First-principles data

1. MnGa (P2$_{1}$3, cubic): HSE06 magnetic moment 1.99 Bohr magnetons per atom
2. Fe$_{3}$Se (Cmcm, orthorhombic): optPBE-vdW (remark: doubtful: it relaxed to a cell whose proportions differ from the given one's by over 8%) magnetic moment 1.89 Bohr magnetons per atom
3. VRh (Pm$\bar{3}$m, cubic): r2SCAN magnetic moment 0.98 Bohr magnetons per atom
4. beta-FeB: r²SCAN+rVV10 magnetic moment 1.01 Bohr magnetons per atom [expt.: saturation moment per atom 0.56 μB (extrapolated to 0 K)]
5. MnCu2Ga (Fm-3m): LDA magnetic moment 0.83 Bohr magnetons per atom
6. Au2CrO2 (P-3m1), -0.5% biaxial strain in the (0001) plane: WC (remark: doubtful: the k-mesh, or the interpolation on it, may be too coarse) magnetic moment 0.54 Bohr magnetons per atom
7. FeNbO$_{4}$ (Pnc2, orthorhombic): MVS (remark: not the ground state) magnetic moment 0.83 Bohr magnetons per atom
8. hexagonal MnCoGe (P6$_{3}$/mmc, hexagonal), +2.4% (10$\bar{1}$0) biaxial strain: HSE06 magnetic moment 1.61 Bohr magnetons per atom [expt.: unstrained MnCoGe (Ni2In type, P63/mmc): saturation moment per atom 0.9 μB]
9. 1T-VSe$_{2}$: rVV10 magnetic moment 0.25 Bohr magnetons per atom
10. Fe$_{3}$GaSi$_{2}$ (P6/mmm, hexagonal), -0.8% (0001) biaxial strain: TM magnetic moment 0.00 Bohr magnetons per atom
11. Mn$_{5}$Sn (Cmmm, orthorhombic), lattice fixed to that of Mn$_{5}$Ge: LDA magnetic moment 0.52 Bohr magnetons per atom
12. CoMn2Ni (P4/mmm), on the lattice of CoPt2Ni: r2SCAN magnetic moment 2.58 Bohr magnetons per atom
13. TiVMo$_{2}$O$_{6}$ (R3, rhombohedral), +3.6% equibiaxial strain in (0001), other strain components zero: vdW-DF-C09 (remark: doubtful) magnetic moment 0.10 Bohr magnetons per atom
14. Co$_{2}$Fe (C2/c, monoclinic), uniaxial strain ∥ [010]: +2.4%: PBEsol+SOC magnetic moment 1.86 Bohr magnetons per atom
15. Co$_{3}$InN (Pm$\bar{3}$m, cubic): HSE06 magnetic moment 0.65 Bohr magnetons per atom
16. NiAuAg$_{2}$ (R3m, rhombohedral): HSEsol magnetic moment 0.25 Bohr magnetons per atom
17. VSe (P63/mmc), -2% uniaxial strain along [0001]: PBEsol (remark: not the ground state) magnetic moment 1.01 Bohr magnetons per atom
18. Nb$_{3}$CrC$_{4}$ (Pm$\bar{3}$m, cubic): r²SCAN+SOC magnetic moment 0.29 Bohr magnetons per atom
19. MnS$_{2}$ (R$\bar{3}$m, rhombohedral): LDA magnetic moment 0.94 Bohr magnetons per atom
20. Mn$_{2}$P (P4/nmm, tetragonal): LAK (remark: not the ground state) magnetic moment 1.76 Bohr magnetons per atom
21. Ti$_{4}$WCu$_{3}$ (P4/mmm, tetragonal): TPSS magnetic moment 0.25 Bohr magnetons per atom
22. BaFeO3 (Pm-3m), -1.5% biaxial strain in the (001) plane: PBEsol magnetic moment 0.69 Bohr magnetons per atom [expt.: unstrained BaFeO3 (cubic perovskite, Pm-3m): saturation moment per atom 0.7 μB (powder, in a saturating field, magnetisation)]
23. MoFe$_{2}$Al (Fm$\bar{3}$m, cubic): MS2 (remark: not the ground state) magnetic moment 0.23 Bohr magnetons per atom
24. La$_{2}$Rh$_{4}$CoNiB$_{2}$ (I4/mmm, tetragonal): r2SCAN magnetic moment 0.07 Bohr magnetons per atom
25. Cu$_{3}$As$_{2}$O$_{8}$ (P$\bar{1}$, triclinic): MS0 (remark: not the ground state) magnetic moment 0.23 Bohr magnetons per atom
26. Co$_{3}$Ga (Fm$\bar{3}$m, cubic): AM05+SOC (remark: doubtful: the run may have ended in a false, metastable or unconverged electronic or spin state) magnetic moment 0.03 Bohr magnetons per atom
27. Au3Mn2 (I4/mmm): PBEsol+SOC (remark: not the ground state) magnetic moment 1.61 Bohr magnetons per atom
28. Sr$_{2}$MnO$_{3}$ (Immm, orthorhombic): optPBE-vdW magnetic moment 0.57 Bohr magnetons per atom
29. Fe$_{9}$AlZn$_{2}$ (P$\bar{3}$m1, trigonal): HSE06 magnetic moment 2.18 Bohr magnetons per atom
30. cubic Ni$_{4}$N, +1.2% (001) biaxial strain: MS-B86bl (remark: doubtful: the cells may be in different spin or electronic states, so their differences needn't come from the stated change) magnetic moment 0.35 Bohr magnetons per atom
31. Cu3Au-type CrPt$_{3}$, +2.25% equibiaxial strain in (110), other strain components zero: v2-sregTM magnetic moment 0.71 Bohr magnetons per atom [expt.: unstrained Cr0.25Pt0.75 (Pm-3m): saturation moment per atom 0.63 μB (spontaneous magnetization)]
32. Sc$_{4}$TiNbIn$_{6}$ (I4/mmm, tetragonal): HISS (remark: doubtful) magnetic moment 0.23 Bohr magnetons per atom